With GGA-PBEsol, we obtain for VTaSi4 (space group Amm2) a density of 6.912 g/cm³, a mean distance to the nearest neighbour of 2.484 Å, a lattice constant a of 3.547 Å, a lattice constant b of 3.469 Å, a lattice constant c of 13.44 Å and a mean distance from the V site to its 10 nearest neighbours of 2.575 Å. Calculations on orthorhombic CuInPCl (space group I2_12_12_1) ((001) in-plane biaxial strain of +2%) with MACE-MPA-0 (machine-learned potential) (remark: doubtful: it relaxed to a cell whose proportions differ from the given one's by over 8%) yield an energy relative to the unstrained cell of 0.344 meV/atom and a mean in-plane stress, positive in tension of 1.084 GPa. With GGA-PBE, we obtain for Ga3AlN4 (space group Cm) (-2% biaxial strain in the (010) plane) a lattice constant a of 11.53 Å, a lattice constant b of 3.238 Å, a lattice constant c of 5.421 Å, a density of 5.430 g/cm³, a mean distance to the nearest neighbour of 1.917 Å and a shortest distance from Al to its first shell of neighbours of 1.889 Å. With GGA-PBE, we obtain for rhombohedral Pb2BiTaO6 (space group R-3) (+2% strain applied along the [11-20] axis) a computed smallest direct gap of 1.987 eV. With PBE+D3(BJ), we obtain for monoclinic NiPS3 (space group C2/m) (+3% strain applied along the [100] axis) (remark: not the ground state) a magnetic moment of 0.4 μB per atom. Calculations on marcasite-type OsP2 (+1% strain applied along the [100] axis) with GGA-PBEsol yield a longest distance from Os to its first shell of neighbours of 2.382 Å and a mean transverse strain of -0.276 %. Calculations on cubic WO3 with GGA-PBE yield a computed band gap of 0.6 eV. As measured, WO3 (P21/c) has a band gap of 2.6 eV. Calculations on hexagonal KHgSb (space group P6_3/mmc) (-1.5% strain applied along the [1-100] axis) with GGA-PBE yield a computed band gap of 0.0 eV. Experiment gives KHgSb (P63/mmc) a band gap of 0.2 eV (roughly, an indirect gap, at 10 K, by angle-resolved photoemission, on a single crystal). Calculations on rhombohedral In4NAs3 (space group R3m) ((10-10) in-plane biaxial strain of -2.4%) with PET-OMAD-S (machine-learned potential) yield a volume of 24 Å³ per atom. Calculations on SiO2 (space group P6222) (-3% biaxial strain in the (10-10) plane) with HSE06@PBE yield a computed band gap of 7.4 eV. Experimentally, unstrained SiO2 (phase not stated) has a band gap of 9.0 eV (300 K). With GGA-PBE, we obtain for rhombohedral Ca3Ni7B2 (space group R-3m) a lattice constant a of 5.129 Å and a lattice constant c of 21.27 Å. When it is measured, a = 5.157, c = 21.433 Å (diffraction). With GGA-PBE, we obtain for trigonal CdZnS2 (space group P3m1) a computed smallest direct gap of 1.265 eV. Calculations on L12 Ni3In with PET-OMat-S (machine-learned potential) (remark: without LO-TO splitting) yield a highest zone-center phonon of 246 cm⁻¹. Calculations on zinc-blende InSb (space group F-43m) (-1% strain applied along the [111] axis) with PBE+D3 yield an energy relative to the unstrained cell of 0.659 meV/atom and a uniaxial stress, positive in tension of -0.623 GPa. With GGA-PBEsol, we obtain for orthorhombic GeZrO4 (space group Cmmm) (+1% strain applied along the [010] axis) a lowest optical phonon at the zone centre (negative if imaginary) of 128.2 cm⁻¹, a mean electronic relative permittivity of 4.945 and a long-wavelength refractive index (mean over directions) of 2.224. With HSE06 hybrid DFT, we obtain for tetragonal BaTiO3 (+1% (001) biaxial strain, out-of-plane dimension fixed) a computed band gap of 3.1 eV. When unstrained BaTiO3 (P4mm) is measured, the band gap is 3.2 eV.